Computed values

At the r2SCAN level, HfO2: monoclinic HfO2 with 1 Ti added, and 1 Hf and 1 O removed, structure 5ac657 shows a relative energy (starting structure = 0) of -0.75 eV.

At the HSE06, with the vacuum from r2SCAN+rVV10 level, the (0001) surface of CuSbI (P-3m1) shows an IP_HSE06 of 5.00 eV and an EA (HSE06) of 3.40 eV.

At the HSE06+D3 level, SnGeO3 (P21/c) shows a cell volume per atom of 12.4 Å^3/atom.

At the r2SCAN+rVV10 level, the cubic Ba₂Pd (3 3 1) surface (Fm-3m, cubic) shows a surface energy γ of 0.51 J/m^2.

At the r2SCAN level, orthorhombic CsCu₅Se₃ (Pmma, orthorhombic) shows a D_calc of 6.16 g/cc, a formation energy with respect to competing phases of 10 meV/atom and an E_coh of 3.50 eV/atom.

At the r2SCAN level, cubic Mg₂GeO₄ (Fd-3m, cubic) shows a net spin moment of 0.00 μB/atom.

According to PBE, the (10-10) surface of LiGaGe (P63mc) has a surface energy γ of 0.61 J/m^2.

At the Band-to-band tunnelling model with HSE06 gap and PBE momentum matrix elements level, a 20 µm thick 3C-SiC layer doped at 4 × 10¹⁵ cm⁻³ (remark: an upper limit) shows a log10 tunnel current at BV of -20 A/cm².

According to r2SCAN, Y2Zr3Pt3 (Cmcm) has a calculated bandgap energy of 0.00 eV.

At the r2SCAN+rVV10 level, LaCrSe3 (Pnma) shows a formation energy from the elements of -1.62 eV/atom.

According to HSE06+D3, rhombohedral GaAlS₃ (R-3m, rhombohedral) has a calculated direct gap E_g^dir of 2.97 eV, a D_calc of 3.34 g/cc and a formation energy with respect to competing phases of 29 meV/atom.

At the r2SCAN level, Na3BaAcO4 (Cm) shows a D_calc of 5.04 g/cc, a formation energy with respect to competing phases of 28 meV/atom and an E_coh of 4.52 eV/atom.

According to r2SCAN, K2CuF4 (Cmce) (remark: the magnetic order is undecided) has a site magnetic moment (max.) of 0.76 μ_B, a magnetisation μ_0M of 0.11 T and a ferromagnetic stabilization energy relative to the lowest competing magnetic order of 0.0 meV per magnetic atom.

According to r2SCAN, ScNi4Zn2 (P42/mnm) has a formation energy from the elements of -0.24 eV/atom.

At the r2SCAN+rVV10 level, rhombohedral ordered BaTe₀.₅Se₀.₅ (R-3m, rhombohedral) shows a cell volume per atom of 39.5 Å^3/atom.

According to VASP (LDA), mercury ejected from its lattice site in GaAs under an applied strain of −1.5% has an E_d of 9.53 eV and an activation energy for return of 0.187 eV.

At the r2SCAN level, orthorhombic ScVO₄ (Cmcm, orthorhombic) shows a formation energy from the elements of -3.12 eV/atom.

At the r2SCAN level, orthorhombic Cs₂Ag₂SnS₄ (Pccm, orthorhombic) shows a calculated bandgap energy of 1.86 eV. Experiment gives Cs2Ag2SnS4 (orthorhombic) a band gap of 2.72 eV.

According to r2SCAN, α-Hg₃S₂Cl₂ has a cell volume per atom of 26.5 Å^3/atom. Measurements on Hg3S2Cl2 (I213) find a volume of 25.52 Å³/atom (diffraction).

At the r2SCAN level, orthorhombic Y₂Bi₄O₉ (C222, orthorhombic) shows a cell volume per atom of 16.4 Å^3/atom.

At the DFT code (PBE) level, Pd/Rh(111) at +1.5% strain, 180 °C shows an ε_d − E_F of -2.17 eV, an energy of the most favorable exchange with the second layer of 0.42 eV, an adsorption energy of CO of -1.59 eV and an atop M–CO stretch frequency of 438 cm⁻¹.

According to r2SCAN, with faces that a learned potential relaxed and DFT didn't, trigonal Pt₂Ga₃ (P-3m1, trigonal) (face: (0 0 1)) has a 5 nm particle formation energy from slabs optimized with a machine learning potential rather than DFT of -0.464 eV/atom.

At the r2SCAN level, Sn in Si(001) at +3.5% strain under Cl at Δμ = −0.45 eV shows an excess surface free energy per unit area of 0.832 J/m^2, an absolute chemical potential offset from the nearest phase boundary of 0.55 eV and a segregation energy E_seg of -0.0874 eV.

At the r2SCAN level, Heusler Rh₂MnGe shows a D_calc of 10.07 g/cc, a formation energy with respect to competing phases of -15 meV/atom, an E_coh of 5.08 eV/atom and a DOS(E_F) of 0.28 per eV per atom.

At the HSE06 level, NaNbTe2 (P63/mmc) shows a calculated bandgap energy of 0.87 eV.

At the r2SCAN level, NaVO2(OH)2 (Pnma) shows a formation energy from the elements of -1.89 eV/atom.

At the RPBE level, the cubic SmRu₂ (1 1 1) surface (Fd-3m, cubic) shows a DFT (RPBE) adsorption energy for N* of -0.98 eV.

At the r2SCAN level, MoSi2-type Ti₂Pd (I4/mmm, tetragonal) shows a formation energy from the elements of -0.45 eV/atom.

According to r2SCAN, the hexagonal LaCuPb (10-12) surface (P6₃mc, hexagonal) has an adsorption energy of intact CH₄ (r²SCAN) of -0.21 eV.

According to VASP (PBEsol), a crystal of ZnTe grown at anion share 0 and a temperature of 700 °C, with arsenic doping of 10^17.5 per cm³ (remark: in holes, at the solubility limit) has a log₁₀(doping limit/cm⁻³) of 20.19.

According to r2SCAN, C15 ScAl2 (Fd-3m) has a cell volume per atom of 17.9 Å^3/atom.

At the r2SCAN level, the tetragonal Th₂SbN₂ (0 0 1) surface (I4/mmm, tetragonal) shows a work function φ of 5.19 eV.